DFT results

| formula | space group | system | measured | theory | remark | result |
|---|---|---|---|---|---|---|
| SnHgS2 | P3m1 | uniaxially strained by +1.5% along [11-20] | - | HSE06 | - | energy relative to the unstrained structure 1.224 meV atom⁻¹; σ (uniaxial, tension positive) 1.010 GPa |
| NaKTl2Br4 | Cmmm | - | - | PBEsol | doubtful | conduction-band effective mass 0.30 m_0 |
| Pt2S3Te | P3m1 | under biaxial strain of -1.5% in the (0001) plane | - | BEEF-vdW | doubtful: it relaxed to a cell whose proportions differ from the given one's by over 8% | volume 23 A^3/atom |
| purple plague (AuAl2) | - | under biaxial strain of -1.2% in the (001) plane | unstrained AuAl2 (Fm-3m): band gap = 0 eV (a metal, no gap) | MN12-SX | - | calculated band-gap energy 0.0 eV |
| Li4CdN2 | R-3m | - | - | HSE06 | doubtful: it includes the strain energy of another functional's geometry | formation energy from the elements -0.3 eV atom⁻¹ |
| Fr2MoCuI6 | Fm-3m | at 1.5 GPa | - | PBE0 | not the ground state | lowest q = 0 optical phonon frequency ν_opt (minus sign if imaginary) 24.22 cm-1 |
| RhF3 | R-3c | - | - | HISS+SOC | - | calculated band-gap energy 4.4 eV |
| Si3Sb4 | Fd-3m | - | - | PET-MAD-S 1.6 (machine-learned potential) | - | formation energy from the elements 0.4 eV atom⁻¹ |
| NaZn2AlTe4 | I-42m | - | - | HSE06 | - | lowest q = 0 optical phonon frequency ν_opt (minus sign if imaginary) 43.44 cm-1 |
| BaCuO4 | P-1 | - | - | LAK | - | calculated band-gap energy 1.2 eV |
| BeZn3S4 | I-42m | - | - | ωB97X | - | calculated band-gap energy 8.7 eV |
| K2PdS2 | Cmc21 | - | - | BLYP | - | conduction-band effective mass 0.80 m_0 |
| MgCd3Se4 | C2/m | - | - | LDA | - | DOS within ~0.2 eV of EF 0.144 states/eV per atom |
| ScSnO2 | C2/m | - | - | SevenNet-l3i5 (machine-learned potential) | - | volume 15 A^3/atom |
| Si2CN4 | Aea2 | - | - | PBEsol | without LO-TO splitting | ω_max(Γ) 2307 cm-1 |
| LiCa2PSe | P4/mmm | under biaxial strain of -3% in the (001) plane | - | PET-OMat-S (machine-learned potential) | - | volume 25 A^3/atom |
| zinc oxide | - | under biaxial strain of -0.75% in the (10-10) plane | - | PET-MAD-S 1.6 (machine-learned potential) | - | energy relative to the unstrained structure 0.695 meV atom⁻¹; mean in-plane stress (negative in compression) -1.303 GPa |
| NaCaAs | F-43m | - | - | HSE06 | - | calculated band-gap energy 2.3 eV |
| Zr3In | P63/mmc | keeping the Ti3In lattice | - | AM05 | - | DOS within ~0.2 eV of EF 0.772 states/eV per atom |
| GaAlN2 | R3m | at 4 GPa | - | DD-r2SCANH | - | calculated minimum direct energy gap 4.792 eV |
| TiPt2In | Fm-3m | keeping the TiNi2In lattice | - | PBEsol | - | DOS within ~0.2 eV of EF 0.738 states/eV per atom; ⟨vF⟩ 3.868 10⁵ m/s |
| Na3GaP2O8 | C2/m | - | Na3GaP2O8 (P-1): volume = 12.20 Å³/atom (293 K, diffraction) | r2SCAN | - | volume 11 A^3/atom |
| CuPN2 | I-42d | -1.6% biaxial strain in the (110) plane | - | r2SCAN+D3(BJ) | - | energy relative to the unstrained structure 6.806 meV atom⁻¹; mean in-plane stress (negative in compression) -7.309 GPa |
| Tl3TeBr | C2/m | under biaxial strain of +1.5% in the (100) plane | - | SevenNet-l3i5 (machine-learned potential) | without LO-TO splitting | ω_max(Γ) 91 cm-1 |